FeTe (I-4m2, #119) by r2SCAN+rVV10 => volume 27.6 Å³/atom [measured: FeTe (P63/mmc): volume 17.67 Å³/atom (diffraction)]
Mg2NbN3 (Cc, #9) by r2SCAN => volume 10.5 Å³/atom
BiFeInTe4 (P2_1/c, #14) by r2SCAN+rVV10 => volume 34.5 Å³/atom
Sr2Mg3S5 (Pmn21) by r2SCAN => volume 24.7 Å³/atom
AuRhGe2S6 (Pbcn, #60) by r2SCAN+rVV10 => volume 19.9 Å³/atom
Ba3YN3 (P1, #1) by r2SCAN => volume 27.1 Å³/atom
NbO2F (R-3m, #166) by r2SCAN => volume 17.8 Å³/atom
AuInGa2O6 (Cmmm, #65) by r2SCAN => volume 11.2 Å³/atom
Ag2TaSbO6 (Imma) by r2SCAN+rVV10 => volume 13.8 Å³/atom
Ni3O4 (Imma, #74) by r2SCAN+U => volume 9.8 Å³/atom
ScCr2N2 (R-3m, #166), treated as non-magnetic by r2SCAN => volume 10.1 Å³/atom
CaB2C2 (P4/mbm, #127) by r2SCAN+rVV10 => volume 10.6 Å³/atom
SrMg2Ge (P4/nmm, #129) by r2SCAN => volume 28.7 Å³/atom
Tm2S3 (C2/m, #12) by r2SCAN => volume 24.4 Å³/atom [measured: Tm2S3 (R-3c): volume 24.11 Å³/atom (diffraction)]
AlNbMoO7 (Cm, #8), treated as non-magnetic by r2SCAN+rVV10 => volume 12.5 Å³/atom
MnCoIrSi (F-43m, #216) by r2SCAN+rVV10 => volume 12.3 Å³/atom
ScMgNi5 (P1, #1) by r2SCAN => volume 12.7 Å³/atom
YMn3O5 (P3m1) by r2SCAN => volume 12.8 Å³/atom
LiGaSi2 (Imm2, #44) by r2SCAN => volume 17.5 Å³/atom
SiSb4 (P2/c, #13) by r2SCAN+rVV10 => volume 28.8 Å³/atom
BiSbSe4 (C2/m, #12) by r2SCAN+rVV10 => volume 29.7 Å³/atom
TiIn2Ge (P21) by r2SCAN => volume 22.2 Å³/atom
TiCu4As2P2 (P3m1) by r2SCAN+rVV10 => volume 15.3 Å³/atom
cubic La2O3 (Ia-3, #206) by r2SCAN => volume 18.4 Å³/atom [measured: volume 18.62 Å³/atom (diffraction)]